Calculated properties

trigonal In₂SnSTe₂ in No. 156 (lattice fixed to that of In₂GeSTe₂) was studied in SevenNet-0 (machine-learned potential), where its lowest optical phonon at the zone centre (negative if imaginary) equals 30.70 cm⁻¹.
Within PBEsol+DMFT, YScPd2 in Fm-3m is found to have a largest lasting moment of a d shell in the paramagnet of 0.020 μB, a largest instantaneous moment of a d shell of 0.744 μB and a mass enhancement of the quasiparticles of 1.007.
Si in Ia-3 (+3% uniaxial strain along [001], other dimensions held) was studied in r2SCAN, where its lowest optical phonon at the zone centre (negative if imaginary) equals 175.2 cm⁻¹.
monoclinic ordered InP₀.₅Sb₀.₅ in No. 8 was studied in LDA, where its volume equals 29.1 Å³ per atom.
orthorhombic Ge₇C in No. 38 ((001)-plane biaxial strain: -1.6%) was studied in SOGGA, where its volume equals 19.3 Å³ per atom.
Within PBEsol, rhombohedral Ti₃W₃Au₂ in No. 155 is found to have a bulk modulus of 213 GPa.
TlSbBr6 in C2/m was studied in LDA, where its mean electron mass equals 0.66 electron masses.
tetragonal Ni₂AuCu₃ in No. 123 was studied in optB88-vdW, where its volume equals 12.5 Å³ per atom.
Within r2SCAN, orthorhombic HfPt₂ in No. 63 is found to have a density of 18.42 g/cm³, a mean distance to the nearest neighbour of 2.752 Å, a lattice constant a of 8.678 Å, a lattice constant b of 4.897 Å, a lattice constant c of 4.825 Å and a mean distance from the Hf site to its 10 nearest neighbours of 2.838 Å.
trigonal bismuth thiochloride (BiSCl) in No. 156 was studied in rev-vdW-DF2, where its calculated smallest direct gap equals 1.589 eV. As measured, BiSCl (Pnma) has a band gap of 1.89 eV (experimental value quoted from Springer Materials).
tetragonal Zn₄SSe₂Te in No. 121 was studied in r2SCAN, where its volume equals 23.2 Å³ per atom.
tetragonal ordered Cs₁.₅Rb₀.₅Te in No. 115 (+1.5% (001) biaxial strain, out-of-plane dimension fixed) was studied in vdW-DF3-opt1 (remark: without LO-TO splitting), where its top optical phonon equals 80 cm⁻¹.
Within PBEsol, orthorhombic RuRh₃ in No. 47 (remark: doubtful) is found to have a mean Fermi velocity of 4.485 10⁵ m/s.
Within mBEEF, monoclinic RbKTl₂Br₂Cl₂ in No. 10 (remark: doubtful) is found to have a hole mass (harmonic mean over directions) of 1.458 m_e.
HfTi4S4Se6 in P3m1 (-3.6% uniaxial strain along [1-100]) was studied in rVV10 (remark: without LO-TO splitting), where its top optical phonon equals 351 cm⁻¹.
Within LC-ωPBE, monoclinic Na₃RbAg₂Bi₂ in No. 6 is found to have a bulk modulus of 23 GPa.
Within r2SCAN, tetragonal Zr₂AuGa in No. 139 is found to have a resistivity from phonons at 300 K (in the basal plane) of 30.25 μΩ cm, a resistivity from phonons at 300 K (along c) of 51.48 μΩ cm, an electron-phonon coupling constant λ of 0.713 and an electrons' mean free path at 300 K of 2.987 nm.
tetragonal AuCu₃Zn₄ in No. 123 (+1.5% [100]/[001] shear strain) was studied in PBEsol (remark: without LO-TO splitting), where its top optical phonon equals 215 cm⁻¹.
orthorhombic ordered Cs₀.₇₅Rb₀.₂₅I in No. 65 was studied in LDA, where its mean electron mass equals 0.33 electron masses.
Within PBEsol, monoclinic CuNbO₃ in No. 12 (+2.4% (001) biaxial strain, out-of-plane dimension fixed) (remark: without LO-TO splitting) is found to have a top optical phonon of 879 cm⁻¹.
Within r2SCAN, cubic TiNb₂ in No. 227 (lattice fixed to that of TiW₂) is found to have a density of states within about 0.2 eV of the Fermi level of 1.782 states/eV per atom, a Drude plasma energy (mean over directions) of 4.596 eV and a resistivity times mean free path, ρλ (mean over directions) of 6.706 10⁻¹⁶ Ω m².
tetragonal Li₂AgZn in No. 123 (under 6 GPa) was studied in vdW-DF2 (remark: doubtful: it relaxed to a cell whose proportions differ from the given one's by over 8%), where its volume equals 14.5 Å³ per atom.
Within HISS, TaNb3AsBi3 in Pmm2 (+1.2% uniaxial strain along [010]) is found to have a density of states within about 0.2 eV of the Fermi level of 0.189 states/eV per atom, an energy relative to the unstrained cell of 1.114 meV/atom and a uniaxial stress, positive in tension of 1.502 GPa.
trigonal MgLaAg₂Ga₂ in No. 164 was studied in AM05, where its density of states within about 0.2 eV of the Fermi level equals 0.585 states/eV per atom.
hexagonal tantalum diarsenide (TaAs₂) in No. 181 was studied in HSE06, where its density of states within about 0.2 eV of the Fermi level equals 0.440 states/eV per atom, its shear modulus (Hill average) equals 53.22 GPa, its Young's modulus (Hill average) equals 143.9 GPa, its elastic constant C11 equals 293.7 GPa, its elastic constant C12 equals 71.03 GPa and its elastic constant C13 equals 138.2 GPa.
Within PET-OMat-S (machine-learned potential), tetragonal NbV₃Ni₄ in No. 107 is found to have a shear modulus (Hill average) of 55.22 GPa, a Young's modulus (Hill average) of 150.9 GPa, a highest zone-centre vibration of the computed cell of 293.4 cm⁻¹, an energy of mixing from NbNi and VNi in the P4/nmm structure of 25.44 meV/atom, a Poisson's ratio (Hill average) of 0.366 and a longitudinal speed of sound in a polycrystal of 5.784 km/s.
cubic Ni₃Pb in No. 221 was studied in r2SCAN (remark: without LO-TO splitting), where its top optical phonon equals 228 cm⁻¹.
Within LDA, tetragonal Pd₂CuZn₅ in No. 139 is found to have a density of states within about 0.2 eV of the Fermi level of 0.318 states/eV per atom.
orthorhombic Ga₃PN₂ in No. 36 (lattice fixed to that of Ga₃AsN₂) was studied in r2SCAN (remark: without LO-TO splitting), where its top optical phonon equals 587 cm⁻¹.
monoclinic Sr₂Mg₂Ag₂Si₃Ge in No. 5 was studied in r2SCAN, where its volume equals 21.3 Å³ per atom.
Within DD-RSH-CAM, cubic perovskite AgZnF₃ is found to have a calculated band gap of 7.06 eV.
Within PBEsol, Ti6Nb4CoPd in I4/mmm is found to have a calculated band gap of 0.00 eV.